Simulation summary

compound	symmetry	case	experimental value	functional	remark	result
SnZn3SSe3	Pmm2	-	-	PET-MAD-S 1.6 (machine-learned potential)	-	lowest optical-branch frequency at the BZ center (negative for an imaginary mode) -61.00 cm-1
AlCdSbSe	R3m	-3% (0001) biaxial strain	-	MACE-MPA-0+D3(BJ) (machine-learned potential)	-	lowest optical-branch frequency at the BZ center (negative for an imaginary mode) 35.33 cm-1
A15 RhNb3	-	-	volume = 16.73 Å³/atom (diffraction)	DFT-LDA	-	V/N 16.4 Å^3/atom
ordered Ge0.5Si0.5C	R3m	at a pressure of 5 GPa	-	GFN1-xTB (tight binding)	-	V/N 11.9 Å^3/atom
ZnInYLa	F-43m	-	-	SCAN+rVV10	-	formation energy -0.54 eV atom⁻¹
CdLa2Si	Pmmm	-	-	GGA-PBEsol	-	longitudinal wave velocity of the polycrystalline aggregate 3.674 km s⁻¹; transverse wave speed cT in a polycrystalline solid 1.923 km s⁻¹; Debye temperature derived from elastic moduli 215.9 K
ScFBrI	R3m	-	-	SevenNet-l3i5+D3(BJ) (machine-learned potential)	without LO-TO splitting	highest Γ-point phonon frequency 313 cm-1
SnAlPd	F-43m	-	-	r²SCAN	-	mean density of states in a window of roughly ±0.4 eV centred on EF 0.305 states/eV per atom; highest zone-center phonon frequency of the computed cell 236.4 cm-1; energy of mixing ΔE_mix (reference states: PdAl2 and PdSn2, both in space group Fm-3m) -3.617 meV per atom
InAl2SbAs2	Immm	-	-	GGA-PBEsol	-	mean density of states in a window of roughly ±0.2 eV centred on EF 0.466 states/eV per atom
GaNaTe2	P-4m2	-	-	r²SCAN	-	formation energy -0.66 eV atom⁻¹
Al2ScN3	Imm2	-	-	PET-OMAD-S (machine-learned potential)	-	lowest optical-branch frequency at the BZ center (negative for an imaginary mode) 204.1 cm-1
InHf3N	Pm-3m	constrained to the Ti3InN lattice	-	r²SCAN	without LO-TO splitting	highest Γ-point phonon frequency 665 cm-1
CoLa2Ba	R3m	-	-	BEEF-vdW	-	formation energy -0.05 eV atom⁻¹
Ta3NbV2C6	P3m1	-	-	HISS	-	calculated band gap 0.00 eV
Sc2HfN2	R-3m	-	-	PET-MAD-S 1.6 (machine-learned potential)	-	lowest optical-branch frequency at the BZ center (negative for an imaginary mode) 153.7 cm-1
φ-In2Ag	-	at a pressure of 1 GPa	-	r²SCAN	without LO-TO splitting	highest Γ-point phonon frequency 169 cm-1